Computed values

Within r2SCAN meta-GGA, In₂AlP₂Sb (P-3m1, #164) is found to have a computed band-gap energy of 0.00 eV. Within HSE06 hybrid DFT, AlVCl₄I₂ (C2/m, #12) (on the lattice of VCrCl4I2) is found to have a largest local magnetic moment (spin contribution) of 1.871 Bohr magnetons. Within DFT (PBEsol), Hf₅Ga₆ (Cmmm, #65) is found to have a density of states within about 0.4 eV of the Fermi energy of 0.505 states/eV per atom. Within DFT (PBEsol), KNaTa₂O₆ (Amm2, #38) (at 7.5 GPa) (remark: without LO-TO splitting) is found to have a highest Γ-point phonon frequency of 929 cm⁻¹. Within MACE-MPA-0 (machine-learned potential), WRu₃ (Pm-3m, #221) is found to have a volume per atom of 14.6 Å3/atom. Within TASK, La₄PdAg₃ (Pmm2, #25) (-1.5% biaxial strain in the (001) plane) is found to have a density of states within about 0.2 eV of the Fermi energy of 0.736 states/eV per atom. Within rev-vdW-DF2, C₄H₂₀B₄F₂N₂O₆ (P-1, #2) (at 3 GPa) is found to have a computed band-gap energy of 3.43 eV. Within B1WC, SnS₂ (R-3m, #166) (+2.4% uniaxial strain along [1-100], other dimensions held) is found to have a computed Eg^dir of 2.358 eV. Experiment gives unstrained SnS2 (CdI2 type, P-3m1) a smallest direct gap of 2.88 eV (single crystal, forbidden direct transitions, optical absorption). Within r2SCAN meta-GGA, BAl3P3As (P3m1) is found to have an E_form of -0.40 eV atom⁻¹. Within WC, Hf2V3Cu (R-3m) is found to have a density of states within about 0.2 eV of the Fermi energy of 1.115 states/eV per atom. Within MACE-MPA-0 (machine-learned potential), Ir₃Co₄Pt (P4mm, #99) (remark: without LO-TO splitting) is found to have a highest Γ-point phonon frequency of 229 cm⁻¹. Ag₄Ge₂S₄TeSe (Cm, #8) (-1% biaxial strain in the (001) plane) was studied in r2SCAN meta-GGA, where its electron effective mass m* equals 0.14 m0. tetragonal InTe (I4/mcm, #140) (+0.8% uniaxial strain along [001]) was studied in HSE06 hybrid DFT, where its computed Eg^dir equals 0.400 eV and its median photon energy of the optical transitions equals 3.381 eV. Experiment gives unstrained InTe (I4/mcm) a band gap of 0.22 eV (polycrystal, optical absorption). Within DFT (PBEsol), Ti5MoFe6 (Immm) (+1.2% uniaxial strain along [100]) is found to have a net spin moment of 0.12 μB/atom. Within r2SCAN meta-GGA, CoRu₂Al₂ (Imm2, #44) is found to have a volume per atom of 13.0 Å3/atom. Chevrel-phase Mo₃S₄ (at 9 GPa) was studied in non-SCC DFTB+LJ (tight binding), where its volume per atom equals 18.5 Å3/atom. Measurements on Mo3S4 (R-3) at ambient pressure find a volume of 18.99 Å³/atom (diffraction). VWTa₂C₄ (R-3m, #166) was studied in r2SCAN meta-GGA, where its density of states within about 0.2 eV of the Fermi energy equals 0.347 states/eV per atom. Sc₄GeAsTe₂ (P2/m, #10) was studied in vdW-DF-cx, where its density of states within about 0.2 eV of the Fermi energy equals 0.334 states/eV per atom. CrV₃P₄ (Pm, #6) (+1% biaxial strain in the (001) plane) was studied in DFT (PBEsol), where its computed band-gap energy equals 0.00 eV. CH7P7O4 (Pc) was studied in r2SCAN+D3(BJ), where its volume per atom equals 14.4 Å3/atom. Within HISS, Hf2CAs (P63/mmc) (+2% biaxial strain in the (0001) plane, other dimensions held) is found to have a density of states within about 0.2 eV of the Fermi energy of 0.336 states/eV per atom, an E_strained − E_unstrained of 15.60 meV atom⁻¹ and a mean biaxial stress (tension positive) of 7.719 GPa. In₄AlAs₅ (Cm, #8) was studied in SG4, where its E_form equals -0.18 eV atom⁻¹. Within vdW-DF-C09, Pd2CuSn (P4/mmm) is found to have a density of states within about 0.2 eV of the Fermi energy of 0.419 states/eV per atom and an avg. Fermi velocity vF of 6.450 10⁵ m/s. Pd₇Al₃ (C2/m, #12) was studied in HSE06 hybrid DFT, where its density of states within about 0.2 eV of the Fermi energy equals 0.227 states/eV per atom. Within TPSS, Rh₂Al₃ (P-3m1, #164) is found to have a density of states within about 0.2 eV of the Fermi energy of 0.569 states/eV per atom. Within HSE06 hybrid DFT, NdMgPO (R-3m) (+1.6% biaxial strain in the (11-20) plane, other dimensions held) is found to have a net spin moment of 0.75 μB/atom. Within DFT-LDA, La₂Co₄GeSb₃ (P-4m2, #115) is found to have a density of states within about 0.2 eV of the Fermi energy of 0.740 states/eV per atom, a spin polarisation in the vicinity of the Fermi level of -1.86 % and a largest local magnetic moment (spin contribution) of 0.790 Bohr magnetons. Within DFT (PBEsol), InBr₂I (P6₃/mmc, #194) (remark: doubtful: it relaxed to a cell whose proportions differ from the given one's by over 8%; without LO-TO splitting) is found to have a highest Γ-point phonon frequency of 201 cm⁻¹. Within LAK, BaNiSe2O8 (R-3) is found to have a computed band-gap energy of 3.33 eV. CoPtCu₆ (P-6m2, #187) was studied in EAM (force field) (remark: without LO-TO splitting), where its highest Γ-point phonon frequency equals 282 cm⁻¹. Within MACE-MPA-0 (machine-learned potential), LuOH (F-43m) is found to have an E_form of -2.47 eV atom⁻¹. Within r2SCAN+D3(BJ), Hf₃S₄Te₂ (P3m1, #156) is found to have a calculated density of 6.827 g/cm³, a mean nearest-neighbor separation of 2.610 Å, an a of 3.720 Å, a unit-cell edge length c of 18.65 Å and a mean first-shell distance ⟨R⟩ for the Hf site of 2.539 Å.